Computed values

α-germanium monoselenide [Pnma, orthorhombic]
functional: QSGW
calculated band gap: 1.46 eV
measured: band gap 1.16 eV (orthorhombic)

orthorhombic CaGaSi [Pmmm, orthorhombic]
functional: HSE12+SOC
calculated band gap: 0.00 eV
measured: CaGaSi (phase not stated): band gap 0 eV (a metal, no gap)

trigonal copper(II) oxide [P3_221, trigonal]
functional: r2SCAN+D3(BJ)
calculated band gap: 0.00 eV

tetragonal Cl5Fr2OW [I4mm, tetragonal]
functional: hybrid DFT (HSE06)
calculated band gap: 0.00 eV

ScAuIn [F-43m]
functional: DFT (LDA)
calculated band gap: 0.00 eV

orthorhombic Pt2Rh2Ti3V [Fmmm, orthorhombic]
functional: hybrid DFT (HSE06)
remark: not the ground state; doubtful
calculated band gap: 0.00 eV

tetragonal NiTi2Zr [P4/mmm, tetragonal], in the unit cell of Ti2NbNi
functional: HISS
remark: doubtful: it relaxed to a cell whose proportions differ from the given one's by over 8%
calculated band gap: 0.00 eV

Ba2CuNiO4 [C2/m], -3% biaxial strain in the (001) plane, other dimensions held
functional: GW (G₀W₀@r2SCAN)
calculated band gap: 2.01 eV

orthorhombic calcium peroxide [Cmcm, orthorhombic], +3% biaxial strain parallel to (001)
functional: DFT-PBEsol
calculated band gap: 2.25 eV

VMoN [Imma], on the lattice of TiMoN
functional: hybrid DFT (HSE06)
calculated band gap: 0.00 eV

monoclinic iridium diarsenide [P2_1/c, monoclinic], in the unit cell of CoAs2
functional: hybrid DFT (HSE06)
calculated band gap: 1.58 eV
measured: unstrained IrAs2 (P21/c): optical gap 1.0 eV (300 K, direct, approximate)

r-boron nitride, biaxially strained by +1.5% in the (0001) plane, cell otherwise fixed
functional: r2SCAN+rVV10
calculated band gap: 4.52 eV
measured: unstrained BN (3-layer polytype, R3m): optical gap 5.95 eV (8 K, micro-photoluminescence)